When WNiN<sub>2</sub> in No. 194 is calculated with r²SCAN, the K<sub>0</sub> is 300 GPa. When CuKCO<sub>3</sub> in No. 73 is calculated with r²SCAN, the computed bandgap is 2.9 eV. We ran r²SCAN on NiMgLiK<sub>3</sub>As<sub>2</sub>S<sub>2</sub> in No. 17 and found that its ρ is 2.85 g/cm³, its ΔE vs. competing phases is 55 meV atom⁻¹ and its cohesive energy E<sub>c</sub> is 3.22 eV atom⁻¹. When Zn<sub>2</sub>CdS<sub>3</sub> in No. 9 is calculated with HSE, the computed E<sub>g</sub>^dir is 2.87 eV. When the (001) surface of MgSi2O5 in Cmme is calculated with r²SCAN, the surface energy per unit area is 1.0 J/m2. We ran r²SCAN on the (001) surface of Ga<sub>16</sub>Zn<sub>5</sub>Si<sub>3</sub>As<sub>24</sub> in No. 3 and found that its surface energy per unit area is 0.7 J/m2. We ran a Pourbaix diagram (r2SCAN, with tabulated energies of ions and oxides) on ErCuOS in R-3m (pH: 7) and found that its Pourbaix decomposition energy at pH 7 and 1.23 V is 2.17 eV atom⁻¹, its mole fraction of constituent elements other than O and H leached or evolved as gas at 1.23 V, pH 7 is 67 % and its volume of O-bearing solid corrosion products normalized to the volume of material consumed (pH 7, 1.23 V) is 0.4. When YScSb in P4/nmm is calculated with r²SCAN, the volume per atom is 26 Å3/atom.